At the PET-MAD-S 1.6+D3(BJ) (machine-learned potential) level, Cd4BeS5 in I-4m2 shows a B_0 of 68 GPa. According to PBEsol, BiTi2Sc2Sb in I4mm has a B_0 of 93 GPa. At the SevenNet-l3i5 (machine-learned potential) level, HMnOI in Cmc21 shows a B_0 of 26 GPa. At the r2SCAN+rVV10 level, CO2 in P42/mnm (at 4 GPa) shows a B_0 of 36 GPa. Experiment gives CO2 (I, Pa-3) at ambient pressure a bulk modulus of 6.1 GPa. According to r2SCAN, PdZrMg in P-62m has a B_0 of 109 GPa. According to PET-OMAD-S (machine-learned potential), Ru7In3 in C2/m has a B_0 of 211 GPa. According to r2SCAN+rVV10, AlB3N4 in Cm has a B_0 of 209 GPa. According to PET-OMat-S (machine-learned potential), Ca2TiS2Se2 in I4/mmm has a B_0 of 60 GPa. According to MACE-MPA-0 (machine-learned potential), SnGeSe4 in P-42c has a B_0 of 18 GPa. At the HSE06 level, Sr4Au3Sb in I4/mmm shows a B_0 of 38 GPa. At the vdW-DF level, CaH2S2 in P-3m1 shows a B_0 of 19 GPa. At the HSE06 level, CoIr2Zr in P4/mmm shows a B_0 of 266 GPa. At the PBEsol level, NaCdBr3 in R-3 shows a B_0 of 25 GPa. At the MACE-MPA-0 (machine-learned potential) level, CaPdP in P63/mmc shows a B_0 of 77 GPa. According to r2SCAN, NiCo4Ti in F-43m (remark: doubtful) has a B_0 of 193 GPa. According to PET-OMat-S (machine-learned potential), NiCs2IClBr2 in Pm (cell parameters taken from Cs2PtIClBr2) has a B_0 of 7 GPa. At the r2SCAN level, Pd3Si in Pm-3m shows a B_0 of 195 GPa. At the r2SCAN level, CdInCsCl6 in P312 shows a B_0 of 17 GPa. At the MACE-MPA-0 (machine-learned potential) level, MnV7 in I4/mmm shows a B_0 of 203 GPa. At the PBEsol level, AuAg2Sn4 in C2/m shows a B_0 of 76 GPa. At the PBEsol level, HfGe in Pnma shows a B_0 of 140 GPa. According to PET-OMat-S (machine-learned potential), CoCr3 in Pm-3n has a B_0 of 223 GPa. According to vdW-DF2, TiS2 in Pa-3 has a B_0 of 92 GPa. As measured, TiS2 (P-3m1) has a bulk modulus of 45.9 GPa (by x-ray diffraction under pressure). At the PET-MAD-S 1.6 (machine-learned potential) level, AuAgRb2H6 in I4/mmm shows a B_0 of 19 GPa. At the r2SCAN level, scheelite-type BaWO4 in I41/a (started as I41/a) shows a B_0 of 64 GPa. When it is measured, the bulk modulus is 57 GPa (scheelite, powder x-ray diffraction under pressure). At the PET-OMAD-S (machine-learned potential) level, La4SbP2Se in P2/m shows a B_0 of 70 GPa. According to PET-OMat-S (machine-learned potential), Mg4As2N in I4/mmm has a B_0 of 71 GPa. According to PET-OMAD-S (machine-learned potential), Cd15Pt in P-6m2 has a B_0 of 69 GPa. At the HISS level, MgBa5 in Cmmm shows a B_0 of 9 GPa. According to r2SCAN, YSbO4 in I41/amd has a B_0 of 134 GPa. According to PBEsol, Hf4ZrRh in P4/mmm has a B_0 of 125 GPa. According to vdW-DF-cx, Li2MgSiTe4 in I-42m has a B_0 of 30 GPa.